Simulation summary

Task: estimate the TM result for CsAgAsCl<sub>6</sub> [C2].
Answer: cell volume per atom 33 Å^3/atom

Task: estimate the AFQMC result for MgTlF3 [Pm-3m] (at 8 GPa).
Answer: cell volume per atom 13 Å^3/atom

Q: What does r²SCAN give for Ba4Hf3TiO12 [Amm2]?
A: The cell volume per atom is 14 Å^3/atom.

Q: What does PBEsol give for CsC [P-62m]?
A: The cell volume per atom is 30 Å^3/atom.

Task: estimate the r²SCAN result for HfZr<sub>3</sub>O [Pm-3m].
Answer: cell volume per atom 19 Å^3/atom

Task: estimate the PBEsol result for Pd<sub>3</sub>B [P6<sub>3</sub>22].
Answer: cell volume per atom 13 Å^3/atom
Measurements on Pd3B (Pnma) find a volume of 12.49 Å³/atom (diffraction).

Task: estimate the r²SCAN result for YPb<sub>2</sub> [Cmcm].
Answer: cell volume per atom 28 Å^3/atom
When it is measured, the volume is 27.77 Å³/atom (diffraction).

Task: estimate the LDA result for TaRhSn [F-43m].
Answer: cell volume per atom 19 Å^3/atom

Q: What does SOGGA give for Pt<sub>3</sub>Zn<sub>2</sub>Al [Cmmm]?
A: The cell volume per atom is 14 Å^3/atom.

Q: What does r2SCAN+D3(BJ)-ATM give for LaSc<sub>2</sub>Ga<sub>3</sub> [P4/mmm] (+1.6% biaxial strain parallel to (001))?
A: The cell volume per atom is 21 Å^3/atom.

Q: What does PET-OMat-S (machine-learned potential) give for Ti<sub>3</sub>Cu<sub>2</sub>Al [P4/mmm]?
A: The cell volume per atom is 15 Å^3/atom.

Q: What does revTPSS give for CaMgSe<sub>2</sub> [Cmcm]?
A: The cell volume per atom is 26 Å^3/atom.

Q: What does r2SCAN+rVV10 give for Ni<sub>3</sub>Si [Pm-3m]?
A: The cell volume per atom is 10 Å^3/atom.

Task: estimate the LAK result for Cs<sub>2</sub>AgPBr<sub>6</sub> [Fm-3m].
Answer: cell volume per atom 33 Å^3/atom

Q: What does PBEsol give for orthorhombic CsPbBr3 [Pnma] (-1.2% uniaxial strain along [100])?
A: The cell volume per atom is 37 Å^3/atom.
Experimentally, unstrained CsPbBr3 (Pnma) has a volume of 39.66 Å³/atom (293 K, diffraction).

Q: What does HSE12s give for MgBeGe<sub>2</sub>As<sub>4</sub> [I-4]?
A: The cell volume per atom is 22 Å^3/atom.